1. tetragonal Ti3Si (space group #139): WC computed band gap 0.00 eV
2. monoclinic Y2Ge2O7 (space group #12), (001)-plane biaxial strain: +1%: GW (G0W0 from r²SCAN) computed band gap 6.39 eV
3. orthorhombic Hg3BeSe2Te2 (space group #25): HSEsol computed band gap 0.48 eV
4. Cs2ThIBr5 (space group Cm): r2SCAN meta-GGA computed band gap 4.02 eV
5. tetragonal BaSe3 (space group #113), at 0.5 gigapascals: ωB97X computed band gap 6.66 eV [expt.: BaSe3 (P-421m) at ambient pressure: band gap = 1.6 eV (powder, optical absorption edge)]
6. tetragonal Ag3TiRh4 (space group #123): vdW-DF computed band gap 0.00 eV
7. rhombohedral BAl3Sb4 (space group #160), at 1.5 gigapascals: TASK (remark: doubtful: so small a gap may close between the k-points) computed band gap 0.05 eV
8. trigonal Al6PAs3Sb2 (space group #156), in the unit cell of Ga6PAs3Sb2: r2SCAN meta-GGA computed band gap 0.96 eV
9. tetragonal MgMoAu2 (space group #123), in the unit cell of MgMoIr2: v2-sregTM computed band gap 0.00 eV
10. hexagonal TiSe2 (space group #186): PBEsol+DMFT computed band gap 0.00 eV [expt.: TiSe2 (1T, normal (undistorted) phase, P-3m1): band gap = 0.08 eV (single crystal, ARPES)]
11. rhombohedral Mo2W5 (space group #166): GGA-PBEsol computed band gap 0.00 eV
12. tetragonal TiW3 (space group #129): HSE06 hybrid DFT computed band gap 0.00 eV